Q: What does r2SCAN+rVV10 give for a sheet of BrCl3Ni2 (C2/m) (2L)?
A: The maximum local spin moment is 1.569 Bohr magnetons.

Q: What does DFT (PBEsol) give for the (110) surface of chalcopyrite CuAlS2 (I-42d) (3.7 Å film)?
A: The calculated lowest direct band-gap energy E_dir is 2.660 eV.
In the lab, bulk CuAlS2 (chalcopyrite, I-42d) shows a band gap of 3.5 eV (298 K).

Q: What does r2SCAN+rVV10 give for CrMoO6 (Pm)?
A: The V/N is 14.2 Å3/atom.

Task: estimate the PET-MAD-S 1.6 (machine-learned potential) result for Ga substituting for Al (4-fold site) in Al2NP (R3m) (1 in 26).
Answer: substitution energy 0.78 eV

Task: estimate the HSE06 hybrid DFT result for a (001) film of GeO4Sn (~8 Å slab cut parallel to {101} of the tetragonal parent structure, with S occupying the outermost O sites).
Answer: calculated energy band gap 1.37 eV

Q: What does r2SCAN meta-GGA give for a neutral Sn-on-Ga antisite defect in AlGaMn2Sn2 (P4mm) (24-site supercell, all Δμ = 0 relative to the elemental phases)?
A: The ΔEf is 0.61 eV.

Q: What does PET-OMat-S+D3(BJ) (machine-learned potential) give for Ag2AlCl8In (P-1)?
A: The GH is 8.42 GPa, the Hill Young's modulus EH is 22.09 GPa, the maximum zone-centre vibrational frequency of the computational cell is 395.4 cm⁻¹, the ΔH_mix relative to AgAlCl4 (C2/m) and AgInCl4 (C2/m) is 2.265 meV per atom and the Poisson's ratio from the Hill-averaged bulk and shear moduli is 0.312.

Q: What does HSE06 hybrid DFT give for a neutral Te-on-S antisite defect in MoS2Te2W (P-6m2) (24-atom host supercell)?
A: The calculated widest DOS gap near the Fermi level EF is 0.640 eV and the calculated highest occupied to lowest unoccupied eigenvalue gap is 0.640 eV.

Q: What does DFT (PBE) give for a (110)-oriented zincblende gallium phosphide surface (9.7 Å thick film)?
A: The VBM depth below vacuum is 5.33 eV.
When it is measured, the ionisation energy is 6.01 eV ((110) face).

Task: estimate the DFT (PBE) result for a neutral Mo-on-Re antisite defect in MoO9Re2 (Cmmm) (24-site supercell, all Δμ = 0 relative to the elemental phases) (remark: doubtful).
Answer: ΔEf -1.29 eV

Q: What does MACE-MPA-0 (machine-learned potential) give for CoTa2O6 (C2/m)?
A: The V/N is 12.7 Å3/atom.
When CoTa2O6 (P42/mnm) is measured, the volume is 11.43 Å³/atom (diffraction).

Task: estimate the DFT (PBEsol) result for a neutral missing Ge atom in quartz-type germania (27-atom host supercell).
Answer: average outward relaxation of the first-neighbor shell around the defect -0.207 Å and largest atomic shift in the host crystal 0.624 Å